{"formula": "LaYAl2O6", "sg": "I-42m, tetragonal", "xc": "HSE06@PBE", "calculated energy gap [eV]": 5.46}
{"formula": "Zn2PBr", "case": "atomically thin sheet", "xc": "HSE06@PBE", "calculated direct band gap [eV]": 1.245}
{"formula": "BiSbSe2Te", "sg": "R3m, rhombohedral", "xc": "DFT (LDA)", "G_VRH [GPa]": 28.65, "E_VRH [GPa]": 71.48, "elastic tensor component C11 [GPa]": 93.25, "elastic tensor component C12 [GPa]": 27.86, "elastic tensor component C13 [GPa]": 32.04}
{"formula": "anatase-type SnO2", "case": "(001) biaxial strain, ε = -1.2%", "experimental value": "unstrained SnO2 (cassiterite, P42/mnm): static permittivity 14 (natural mineral, dielectric-liquid separation method)", "xc": "DFT (r2SCAN)", "static relative permittivity": 8.8}
{"formula": "ordered In0.75Ga0.25Te0.25Se0.75", "sg": "Cm, monoclinic", "case": "[001] axis strained uniaxially by -1%", "xc": "PBE+D3(BJ)", "cell parameter a [Å]": 16.92, "b-axis lattice constant [Å]": 4.039, "unit-cell parameter c [Å]": 6.923, "ρ_calc [g/cm^3]": 5.522, "mean nearest-neighbour distance [Å]": 2.620, "minimum first-shell distance around Ga [Å]": 2.532}
{"formula": "NaV2O4", "sg": "Fd-3m, cubic", "experimental value": "NaV2O4 (C2/c): volume 11.58 Å³/atom (293 K, diffraction)", "xc": "DFT (r2SCAN)", "atomic volume [A^3/atom]": 11.1}
{"formula": "In5AlN4P2", "sg": "Cm", "xc": "DFT (LDA)", "remark": "doubtful: it includes the strain energy of another functional's geometry", "heat of formation [eV per atom]": -0.22}
{"formula": "CoAgGaSb", "sg": "Pmn21, orthorhombic", "xc": "DFT (PBE)", "ρ_calc [g/cm^3]": 8.465, "mean nearest-neighbour distance [Å]": 2.533, "cell parameter a [Å]": 3.805, "b-axis lattice constant [Å]": 7.101, "unit-cell parameter c [Å]": 5.202, "average Ga-site bond length (6 nearest neighbors) [Å]": 2.571}
{"formula": "ordered Hf0.5Zr0.5N", "sg": "P-3m1, trigonal", "xc": "DFT (r2SCAN)", "heat of formation [eV per atom]": -1.96}
{"formula": "AlB5N6", "sg": "R32, rhombohedral", "xc": "PBE+D3(BJ)", "cell parameter a [Å]": 4.527, "unit-cell parameter c [Å]": 19.29, "ρ_calc [g/cm^3]": 2.402, "mean nearest-neighbour distance [Å]": 1.487}
{"formula": "alpha-quartz SiO2", "sg": "P3121, trigonal", "case": "(0001) biaxial strain, ε = -1.2%", "experimental value": "unstrained SiO2 (P3121): volume 12.58 Å³/atom (diffraction)", "xc": "non-SCC DFTB (tight binding)", "atomic volume [A^3/atom]": 12.0}
{"formula": "cubic PbZrO3", "sg": "Pm-3m", "xc": "HSE03", "calculated energy gap [eV]": 3.30}
{"formula": "Sc3GaO6", "sg": "R3, rhombohedral", "case": "using the In3GaO6 cell parameters", "xc": "DFT (PBEsol)", "conduction-band effective mass [m_e]": 1.71}
{"formula": "Mg5ZnSe6", "sg": "R3, rhombohedral", "xc": "SevenNet-l3i5 (machine-learned potential)", "lowest ω_opt(Γ) (< 0 if imaginary) [1/cm]": 57.00}
{"formula": "perovskite Ti3AlN", "xc": "RPBE", "atomic volume [A^3/atom]": 14.4}
{"formula": "Co2Ti2NiCuAl6", "sg": "Pmm2, orthorhombic", "xc": "DFT (PBEsol)", "calculated energy gap [eV]": 0.00}